Calculated properties

Q: What does DFT-HSE06 give for N substituting for O (next to 1 Mn and 2 Ti) in TiMnO4 in P21/c (1 in 24)?
A: The lattice constant a is 5.345 Å, the lattice constant b is 4.499 Å, the lattice constant c is 5.336 Å, the mean distance from the doped site to its 3 nearest neighbours is 1.971 Å and the change in volume per atom is 0.605 %.

Q: What does DFT-r2SCAN give for MnPt2Cu6 in C2/m (remark: not the ground state)?
A: The lattice constant a is 11.09 Å, the lattice constant b is 3.666 Å, the lattice constant c is 5.926 Å, the density is 11.99 g/cm³, the mean distance to the nearest neighbour is 2.546 Å and the β of the conventional cell is 108.2 °.

Task: estimate the DFT-PBEsol result for a Pb substitutional on S in orthorhombic InS in Pnnm (site fraction 1/16).
Answer: lattice constant a 4.380 Å, lattice constant b 10.75 Å, lattice constant c 4.023 Å, mean distance from the doped site to its 3 nearest neighbours 2.858 Å and change in volume per atom 2.687 %

Task: estimate the DFT-r2SCAN result for a Mg substitutional on Hf (15-fold site) in Hf5Si3 in P6_3/mcm (site fraction 1/20).
Answer: lattice constant a 7.850 Å, lattice constant c 5.510 Å, mean distance from the doped site to its 15 nearest neighbours 3.203 Å and change in volume per atom 0.166 %

Q: What does DFT-HSE06 give for Mg3SSe2 in Immm?
A: The lattice constant a is 3.797 Å, the lattice constant b is 5.381 Å, the lattice constant c is 11.41 Å, the density is 3.744 g/cm³, the mean distance to the nearest neighbour is 2.655 Å and the shortest distance between two atoms is 2.618 Å.

Task: estimate the r2SCAN+D3(BJ) result for TaSn2SSe5 in Cm.
Answer: lattice constant a 13.86 Å, lattice constant b 3.690 Å, lattice constant c 9.163 Å, density 6.185 g/cm³, mean distance to the nearest neighbour 2.592 Å and β of the conventional cell 104.4 °

Q: What does DFT-r2SCAN give for a Hg substitutional on Al (site 4 of 4) in Ag5Cu2Al7 in P-6m2 (doped with 14.3% mercury)?
A: The lattice constant a is 2.916 Å, the lattice constant c is 30.47 Å, the mean distance from the doped site to its 12 nearest neighbours is 2.862 Å and the change in volume per atom is 2.974 %.

Measurements on BaFe2P2O8 (R-3) find a = 4.869 Å.
Task: estimate the DFT-r2SCAN result for BaFe2P2O8 in R-3.
Answer: lattice constant a 4.845 Å, lattice constant c 23.48 Å, density 4.580 g/cm³, mean distance to the nearest neighbour 1.726 Å and mean distance from Fe to its 6 nearest neighbours 2.109 Å

Q: What does DFT-r2SCAN give for La3Ti4O12 in Amm2?
A: The lattice constant a is 7.776 Å, the lattice constant b is 7.729 Å and the lattice constant c is 7.837 Å.

Q: What does DFT-PBEsol give for Ni4ZnO5 in C2/m (remark: not the ground state)?
A: The lattice constant a is 9.747 Å, the lattice constant b is 2.939 Å, the lattice constant c is 7.210 Å, the density is 6.986 g/cm³, the mean distance to the nearest neighbour is 2.061 Å and the β of the conventional cell is 118.9 °.

Experimentally, CrB2 (P6/mmm) has a = 2.969, c = 3.066 Å (θ, AlB2 type).
Q: What does DFT-r2SCAN give for AlB2-type CrB2 in P6/mmm?
A: The lattice constant a is 2.980 Å and the lattice constant c is 3.054 Å.

Q: What does DFT-r2SCAN give for a Ti substitutional on vanadium in TaVO5 in P4/nmm (site fraction 1/4)?
A: The lattice constant a is 6.852 Å, the lattice constant c is 3.983 Å, the mean distance from the doped site to its 4 nearest neighbours is 1.806 Å and the change in volume per atom is 1.105 %.

Task: estimate the DFT-r2SCAN result for Te substituting for S in LaAsS in Pnma (1 in 8).
Answer: lattice constant a 18.08 Å, lattice constant b 4.000 Å, lattice constant c 4.114 Å, mean distance from the doped site to its 5 nearest neighbours 3.070 Å and change in volume per atom 3.052 %

Task: estimate the DFT-r2SCAN result for a Ga substitutional on Sn (site 3 of 3) in AuCuSn2 in P-1 (site fraction 1/12).
Answer: lattice constant a 4.259 Å, lattice constant b 5.257 Å, lattice constant c 11.15 Å, mean distance from the doped site to its 6 nearest neighbours 2.697 Å and change in volume per atom -1.563 %

Q: What does DFT-r2SCAN give for Sr substituting for K in KCa2O6I in R3 (1 in 4)?
A: The lattice constant a is 5.804 Å, the lattice constant c is 15.32 Å, the mean distance from the doped site to its 3 nearest neighbours is 2.421 Å and the change in volume per atom is -0.081 %.

Task: estimate the DFT-r2SCAN result for Ba2Mg4Sn3Ge in C222.
Answer: lattice constant a 6.841 Å, lattice constant b 6.878 Å and lattice constant c 12.04 Å

Q: What does DFT-r2SCAN give for an Al substitutional on In in InNbO4 in P2/c (site fraction 1/4)?
A: The lattice constant a is 4.754 Å, the lattice constant b is 5.731 Å, the lattice constant c is 5.094 Å, the mean distance from the doped site to its 6 nearest neighbours is 1.979 Å and the change in volume per atom is -4.371 %.

As measured, Ti2Pd (I4/mmm) has a = 3.095 Å (MoSi2 type).
Q: What does DFT-r2SCAN give for MoSi2-type Ti2Pd?
A: The lattice constant a is 3.101 Å, the lattice constant c is 9.937 Å, the density is 7.024 g/cm³, the mean distance to the nearest neighbour is 2.733 Å and the shortest distance between two atoms is 2.733 Å.

Q: What does DFT-PBEsol give for TiTa3RuCo7 in R3m?
A: The lattice constant a is 4.705 Å and the lattice constant c is 23.41 Å.

Q: What does DFT-r2SCAN give for a Zn substitutional on In in Ba2In2O5 in C2/c (site fraction 1/8)?
A: The lattice constant a is 10.46 Å, the lattice constant b is 5.941 Å, the lattice constant c is 10.44 Å and the change in volume per atom is -0.590 %.

Q: What does DFT-PBEsol give for a Fe substitutional on vanadium in Cr3Si-type V3Au (site fraction 1/24)?
A: The lattice constant a is 4.799 Å, the mean distance from the doped site to its 14 nearest neighbours is 2.774 Å and the change in volume per atom is -0.584 %.

Task: estimate the DFT-r2SCAN result for B-type Sc2O3 in C2/m.
Answer: lattice constant a 13.24 Å, lattice constant b 3.192 Å and lattice constant c 7.995 Å

Q: What does DFT-PBEsol give for a Pd substitutional on Ni (site 4 of 4) in RuCo7Ni4 in P3m1 (doped with 8.33% palladium)?
A: The lattice constant a is 2.500 Å, the lattice constant c is 23.99 Å, the mean distance from the doped site to its 12 nearest neighbours is 2.517 Å and the change in volume per atom is 1.160 %.

Q: What does DFT-HSE06 give for Sn substituting for Si in sillimanite (Al2SiO5) in Pnma (1 in 4)?
A: The lattice constant a is 7.758 Å, the lattice constant b is 5.868 Å, the lattice constant c is 7.557 Å, the mean distance from the doped site to its 4 nearest neighbours is 1.901 Å and the change in volume per atom is 3.480 %.